DFT results

[DFT (PBEsol)] RuN2 [Pnnm, No. 58]: volume = 8.8 Å³ per atom
[r2SCAN+SOC] V3Pd4 [P6/mmm, No. 191]: electronic density of states near the Fermi level (within about 0.2 eV) = 0.841 states/eV per atom
[DFT (PBEsol)] CsAlS2 [C2/c, No. 15], +2.4% uniaxial deformation along [010], cell otherwise fixed (remark: without LO-TO splitting): top zone-centre optical mode = 516 cm-1
[PET-MAD-S 1.6 (machine-learned potential)] Ca3SiO [Imma, No. 74], uniaxial [010] strain of -2.4%: strain energy per atom = 5.013 meV/atom, uniaxial stress (tension positive) = -3.267 GPa
[r2SCAN-L] ZrVAg [P4/nmm, No. 129], P = 7.5 GPa: volume = 17.0 Å³ per atom
[DFT (r2SCAN)] SnC [R3m] (remark: without LO-TO splitting): top zone-centre optical mode = 663 cm-1
[hybrid DFT (HSE06)] K2LiScI2Br4 [I4/m, No. 87]: calculated electronic band gap = 4.15 eV
[PET-OMat-S (machine-learned potential)] Cd3HgSe2Te2 [P3m1, No. 156]: G_Hill = 13.76 GPa, modulus of elasticity (Hill average) = 36.83 GPa, single-crystal elastic constant C11 = 57.85 GPa, single-crystal elastic constant C12 = 31.40 GPa, single-crystal elastic constant C13 = 24.59 GPa, single-crystal elastic constant C33 = 64.23 GPa
[DFT (PBEsol)] TaIr2B4 [Immm, No. 71]: Debye temperature from elastic constants = 507.0 K
[DFT (PBEsol)] MoAl [Pmma, No. 51], lattice fixed to that of MoPt: electronic density of states near the Fermi level (within about 0.2 eV) = 0.570 states/eV per atom, average electron speed at the Fermi level = 5.391 10⁵ m/s, orientationally averaged unscreened plasma frequency = 5.924 eV, directionally averaged resistivity–mean free path product = 8.692 10⁻¹⁶ Ω m²
[hybrid DFT (HSE06)] Cd2MnS3 [P63mc, No. 186], under biaxial strain of +3% in the (11-20) plane, other dimensions fixed (remark: not the ground state): magnetic moment = 0.83 Bohr magnetons per atom
[DFT (PBEsol)] In2Al2Sb3As [R3m, No. 160]: softest optical mode frequency at q = 0 (negative if unstable) = 29.62 cm-1
[MS0] Sc2CuSi2 [P4/mbm, No. 127], lattice fixed to that of Sc2AgSi2: electronic density of states near the Fermi level (within about 0.2 eV) = 0.465 states/eV per atom
[PET-OMAD-S+D3(BJ) (machine-learned potential)] InGa5Se5S [Cm, No. 8], P = 4 GPa (remark: without LO-TO splitting): top zone-centre optical mode = 345 cm-1
[rVV10] TiWS2Te2 [P-6m2, No. 187]: volume = 22.7 Å³ per atom
[hybrid DFT (HSE06)] B4CO4 [I-4, No. 82] (remark: without LO-TO splitting): top zone-centre optical mode = 1193 cm-1
[r2SCAN+D3(BJ)] Y2Ge2O7 [C2/m, No. 12]: calculated electronic band gap = 4.80 eV
[DFT (LDA)] TlNa2CuO2 [I4mm]: calculated minimum direct band gap = 0.184 eV
[DFT (r2SCAN)] Ag2LaCu [F-43m, No. 216]: volume = 21.3 Å³ per atom
[HSE12s+SOC] Li2GaBS4 [I-4, No. 82]: calculated electronic band gap = 4.03 eV
[DFT (PBEsol)] Cs2GeCl5Br [I4mm, No. 107]: volume = 30.4 Å³ per atom
[WC] LaAgNiZn [R3m]: formation enthalpy = -0.26 eV atom⁻¹
[DFT (LDA)] Cd4SSe2Te [Amm2, No. 38] (remark: doubtful: the gap is so narrow that the bands may be crossed or inverted): calculated electronic band gap = 0.04 eV
[HISS] Mo2Ru [Cmme, No. 67], lattice fixed to that of Mo2Ag: electronic density of states near the Fermi level (within about 0.2 eV) = 0.536 states/eV per atom
[DFT (PBEsol)] RuPt2Al4 [R-3m], +1% uniaxial strain along [0001]: electronic density of states near the Fermi level (within about 0.2 eV) = 0.262 states/eV per atom, strain energy per atom = 1.069 meV/atom, uniaxial stress (tension positive) = 2.274 GPa
[hybrid DFT (HSE06)] In5P3As2 [Imm2, No. 44]: calculated electronic band gap = 0.91 eV [measured: In5P3As2 (alloy, F-43m): band gap 0.93 eV (film, 4 K, photoluminescence)]
[HISS+SOC] BeGaAlTe4 [I-4], -0.8% biaxial strain in the (001) plane: volume = 28.3 Å³ per atom
[AM05] 6H-ZnS, P = 4.5 GPa: volume = 18.4 Å³ per atom [measured: ZnS (8-layer polytype, P63mc) at ambient pressure: volume 19.71 Å³/atom (diffraction)]
[vdW-DF3-opt1] HfIrSn [F-43m]: electronic density of states near the Fermi level (within about 0.2 eV) = 1.338 states/eV per atom, average electron speed at the Fermi level = 2.579 10⁵ m/s
[LDA (VWN)] Sn2SSeTe2 [P3m1, No. 156]: calculated electronic band gap = 0.00 eV
[hybrid DFT (HSE06)] MgHgSe2 [Pmn21, No. 31]: calculated density = 6.176 g/cm³, mean nearest-neighbour (NN) spacing = 2.563 angstrom, a-axis lattice constant = 3.952 angstrom, b = 8.116 angstrom, c lattice constant = 6.419 angstrom, mean bond length between the Hg site and its 4 nearest neighbours = 2.734 angstrom
[DFT (PBEsol)] NaAgPbCdCl6 [R3]: single-crystal elastic constant C44 = 10.44 GPa, largest normal-mode wavenumber at the simulation cell's Brillouin-zone center = 244.5 cm-1, enthalpy of mixing ΔH_mix from the R3 end members Na2PbCdCl6 and Ag2PbCdCl6 = 0.561 meV/atom, ν (Hill average) = 0.387, polycrystalline longitudinal elastic wave velocity vl = 3.258 km s⁻¹, speed of sound (shear waves, polycrystal) = 1.399 km s⁻¹